First-principles data

PBE run on Sn2Pb3Si3 (tin lead silicide) in R3m finished: lattice constant a = 4.483 Å, lattice constant c = 44.68 Å, density = 6.041 g/cm³, mean distance to the nearest neighbour = 2.722 Å, shortest distance from Pb to its first shell of neighbours = 2.711 Å, longest distance from Pb to its first shell of neighbours = 2.966 Å
PBE run on seifertite (SiO2) in Pbcn finished: lowest optical phonon at the zone centre (negative if imaginary) = 336.3 cm⁻¹, mean electronic relative permittivity = 3.539, long-wavelength refractive index (mean over directions) = 1.881; vs lab value: SiO2 (amorphous): electronic permittivity = 2.25; SiO2 (quartz, P3121): refractive index = 1.553 (at 589.3 nm, 293 K)
HSE06@PBE run on Hf2OS3 in P21, under biaxial strain of +1.2% in the (001) plane finished: computed band gap = 2.26 eV
LDA run on HfTaNb2N4 in P2/m, at 5 GPa finished: lattice constant a = 5.334 Å, lattice constant b = 3.093 Å, lattice constant c = 5.336 Å, density = 12.04 g/cm³, mean distance to the nearest neighbour = 2.167 Å, shortest distance from N to its first shell of neighbours = 2.153 Å
r²SCAN run on In2AlAs2Bi in P3m1, at 3 GPa finished: lattice constant a = 4.273 Å, lattice constant c = 10.65 Å, density = 6.066 g/cm³, mean distance to the nearest neighbour = 2.594 Å, mean distance from the Bi site to its 4 nearest neighbours = 2.748 Å
PBEsol run on open-framework silicon (Si24), under biaxial strain of -3% in the (100) plane finished: lattice constant a = 3.897 Å, lattice constant b = 10.37 Å, lattice constant c = 12.28 Å, density = 2.256 g/cm³, mean distance to the nearest neighbour = 2.288 Å, shortest distance from Si to its first shell of neighbours = 2.283 Å; vs lab value: Si (Cmcm): a = 3.818, b = 10.692, c = 12.637 Å (powder X-ray diffraction, on the paper's own axes); unstrained Si (Si24, Cmcm): density = 2.163 g/cm³
rev-vdW-DF2 run on Pb4SSe2Te in Pmm2, under biaxial strain of -3% in the (001) plane finished: computed band gap = 0.28 eV
PBEsol run on SnGeO4 in I41md finished: computed smallest direct gap = 1.030 eV
PBEsol run on magnetite (ferroferric oxide) finished: density = 5.445 g/cm³, mean distance to the nearest neighbour = 1.905 Å, lattice constant a = 8.267 Å, mean distance from the Fe site to its first shell of neighbours = 1.986 Å; vs lab value: density = 5.2 g/cm³ (inverse spinel), a = 8.396 Å (spinel, coexisting with wustite, quenched from 1000 C)
PBEsol run on CoGeNiSi in Pmn21 finished: volume = 12.2 Å³/atom
PBE run on μ-Co6Nb7, under biaxial strain of -1.5% in the (0001) plane finished: strain normal to the (0001) plane = 1.278 %
PBEsol run on Hg4SSe2Te in P3m1, with the lattice vectors of Cd4SSe2Te finished: lowest optical phonon at the zone centre (negative if imaginary) = 13.56 cm⁻¹
HSE06@PBE run on BaPbN2C2S2Cl2 in Pm, -0.8% uniaxial strain along [010] finished: computed smallest direct gap = 3.980 eV
r²SCAN run on zinc telluride (ZnTe) in P63/mmc, with the lattice vectors of MnTe finished: density of states within about 0.2 eV of the Fermi level = 0.240 states/eV per atom, mean Fermi velocity = 4.795 10⁵ m/s
PET-MAD-S 1.6 (machine-learned potential) run on CGeSn in P3m1 finished: volume = 21.0 Å³/atom
PBE run on Lu2ScTl9 in P-3m1 finished: volume = 26.5 Å³/atom
mBJ run on Sc3InN4 in Pm-3m, -0.8% biaxial strain in the (001) plane finished: computed smallest direct gap = 1.696 eV
PBE0 run on double perovskite strontium nickel tungstate in I4/m (remark: not the ground state) finished: computed band gap = 4.68 eV; vs lab value: band gap = 3.3 eV (powder, UV-vis diffuse reflectance)
SevenNet-l3i5 (machine-learned potential) run on BaCuIrAs2 (barium copper iridium arsenide) in I-4m2 finished: shear modulus (Hill average) = 20.96 GPa, Young's modulus (Hill average) = 56.91 GPa, highest zone-centre vibration of the computed cell = 213.9 cm⁻¹, Poisson's ratio (Hill average) = 0.357, longitudinal speed of sound in a polycrystal = 3.356 km/s, transverse speed of sound in a polycrystal = 1.581 km/s
PBEsol run on BaPI in Cc finished: energy of formation = -0.81 eV/atom
PBE+D3(BJ) run on Zr3V2S2Se8 in P3m1 finished: net moment = 0.14 μB/atom
PBE run on Ge2HfO8Zr in I-4, under biaxial strain of +1% in the (100) plane finished: computed smallest direct gap = 3.922 eV
PET-MAD-S 1.6 (machine-learned potential) run on YInGa2N4 (yttrium indium gallium nitride) in P2/m finished: volume = 11.4 Å³/atom
PBEsol run on GeHf2O8Sn in Cmmm, (001) biaxial strain, ε_∥ = +1%, ε_⊥ = 0 finished: mean electron mass = 0.33 m_e
PBE run on N2S2SiV2 in P-6m2, (0001) biaxial strain, ε_∥ = -2.4%, ε_⊥ = 0 (remark: without LO-TO splitting) finished: top optical phonon = 992 cm-1
CHGNet 0.3.0 (machine-learned potential) run on magnesiochromite (magnesium chromite) (remark: not the ground state) finished: longitudinal speed of sound in a polycrystal = 6.655 km/s, transverse speed of sound in a polycrystal = 3.290 km/s, elastic Debye temperature = 495.6 K
PBE run on Sn2GeSi in Pmm2, -2% biaxial strain in the (001) plane (remark: doubtful) finished: density of states within about 0.2 eV of the Fermi level = 0.064 states/eV per atom
rVV10 run on molybdomenite (lead selenite), under biaxial strain of -0.8% in the (001) plane finished: lowest optical phonon at the zone centre (negative if imaginary) = 50.85 cm⁻¹
PBE run on Tl2LiBiCl6 (thallium lithium bismuth chloride) in P4/mmm finished: volume = 31.3 Å³/atom
HSE06@PBE run on In2O3 in C2/m finished: computed smallest direct gap = 2.479 eV; vs lab value: In2O3 (cubic bixbyite, Ia-3): optical gap = 3.75 eV
HSE06 run on tetragonal perovskite potassium niobium oxide finished: computed band gap = 2.90 eV
GW (G0W0@PBE) run on mercuric selenide (HgSe) in P3221 finished: computed band gap = 1.86 eV; vs lab value: HgSe (F-43m): band gap = 0.0 eV (zero-gap material)